Simulation summary

With WC, we obtain for Hf2PdAu3 (space group P4mm) a density of states within about 0.2 eV of the Fermi level of 0.297 states/eV per atom.
Calculations on Sr2ZrSnO6 (space group C2/m) with DFT (r2SCAN) yield a mean electron effective mass of 0.53 electron masses.
Calculations on rhombohedral CsIF$_6$ (space group R-3, rhombohedral) with DFT (r2SCAN) yield a volume of 19 Å³ per atom.
With DFT-PBEsol, we obtain for LaAl4 (space group I4/mmm) (remark: without LO-TO splitting) a highest zone-center phonon frequency of 379 cm⁻¹.
Calculations on cubic CdSnF$_6$ (space group Fm-3m, cubic) (constrained to the CaSnF$_6$ lattice) with DFT-PBEsol (remark: without LO-TO splitting) yield a highest zone-center phonon frequency of 602 cm⁻¹.
Calculations on 3R-WS$_2$ (space group R3m, rhombohedral) (under +2.4% shear between [11-20] and [1-100]) with DFT (LDA) (remark: without LO-TO splitting) yield a highest zone-center phonon frequency of 436 cm⁻¹. As measured, unstrained WS2 (P63/mmc) has a highest zone-centre phonon of 438.3 cm⁻¹ (powder, 300 K, infrared reflectance).
Calculations on rhombohedral MgGeN$_2$ (space group R-3m, rhombohedral) with DFT (r2SCAN) yield a lowest optical phonon at the zone centre (negative if imaginary) of 214.2 cm⁻¹, a mean lattice thermal conductivity at 300 K of 20.99 W/(m K), a lattice thermal conductivity across the c axis at 300 K of 23.29 W/(m K), a lattice thermal conductivity along the c axis at 300 K of 16.38 W/(m K) and a mean lattice thermal conductivity at 300 K with a single isotope of each element of 22.25 W/(m K).
Calculations on hexagonal K$_2$SeS (space group P6$_3$mc, hexagonal) ((0001) biaxial strain, ε = +3%) with MACE-MPA-0 (machine-learned potential) yield a volume of 35 Å³ per atom.